First-principles data

We ran MACE-MPA-0 (machine-learned potential) on alpha-PbO2-type GeO2 [Pbcn] and found that its volume is 10 Å³/atom. Experiment gives GeO2 (P42/mnm) a volume of 9.20 Å³/atom (diffraction).
When ScAlN2 [R-3m] is calculated with PBEsol, the volume is 10 Å³/atom.
When GeSi₂O₆ [C2, #5] (+2.4% uniaxial strain along [100]) is calculated with PBEsol, the volume is 13 Å³/atom.
When Ag₂CuSn [Pmm2, #25] (+2% uniaxial strain along [010]) is calculated with SevenNet-l3i5 (machine-learned potential), the volume is 18 Å³/atom.
When orthorhombic NiGe [Pnma] is calculated with PET-OMAD-S (machine-learned potential), the volume is 13 Å³/atom. As measured, NiGe (Pnma) has a volume of 13.40 Å³/atom (diffraction).
We ran LDA on CdSnO2 [P4mm] and found that its volume is 16 Å³/atom.
We ran rigid-ion Morse (force field) on c-zirconia (at 7.5 GPa) and found that its volume is 11 Å³/atom. As measured, ZrO2 (Fm-3m) at ambient pressure has a volume of 10.99 Å³/atom (diffraction).
We ran PBE+SOC on cubic strontium titanate and found that its volume is 12 Å³/atom. Measurements on SrTiO3 (Pm-3m) find a volume of 11.91 Å³/atom (diffraction).
We ran PET-MAD-S 1.6 (machine-learned potential) on PbRe₂O₆ [R3̄m, #166] and found that its volume is 13 Å³/atom.
When Cd₃Zn₂O₅ [R3̄m, #166] is calculated with PET-MAD-S 1.6 (machine-learned potential), the volume is 12 Å³/atom.
When Mg3CuS4 [P-6m2] is calculated with SevenNet-l3i5 (machine-learned potential), the volume is 20 Å³/atom.
We ran PBE on TiCrC₂ [R3̄m, #166] (+3% uniaxial strain along [11-20]) (remark: doubtful) and found that its volume is 9 Å³/atom.
When ferroelectric lithium tantalate (-0.75% uniaxial strain along [11-20]) is calculated with PET-MAD-S 1.6+D3(BJ) (machine-learned potential), the volume is 10 Å³/atom. In experiments on unstrained LiTaO3 (R3c), the volume is 10.56 Å³/atom (diffraction).
When InGa₄Bi₅ [R3m, #160] is calculated with PET-OMat-S (machine-learned potential), the volume is 35 Å³/atom.
When TiNi₁₅Al₄ [P4/mmm, #123] (+1.5% biaxial strain in the (110) plane) is calculated with PBEsol, the volume is 11 Å³/atom.
When Mg₃S₂Se [P3̄m1, #164] (+2% biaxial strain in the (11-20) plane) is calculated with PET-MAD-S 1.6 (machine-learned potential), the volume is 19 Å³/atom.
When CdGeBr₆ [R3, #146] is calculated with LDA, the volume is 27 Å³/atom.
We ran PET-OMat-S (machine-learned potential) on MgFeO3 [R-3] (-1% uniaxial strain along [0001]) and found that its volume is 10 Å³/atom.
When GeSi₃ [R3m, #160] is calculated with optB88-vdW, the volume is 21 Å³/atom.
We ran PBEsol on strontium hafnate (SrHfO₃) [P4/mbm, #127] and found that its volume is 13 Å³/atom.
When GaAl₂As₃ [P3m1, #156] is calculated with MACE-MPA-0 (machine-learned potential), the volume is 23 Å³/atom.
We ran PBEsol on Ba₂NbZrO₆ [P4/mmm, #123] and found that its volume is 14 Å³/atom.
When TiSi₅N₈ [I4̄, #82] is calculated with PBE, the volume is 10 Å³/atom.
When Co₂NiSn₂S₂ [C2/m, #12] is calculated with PBE, the volume is 16 Å³/atom.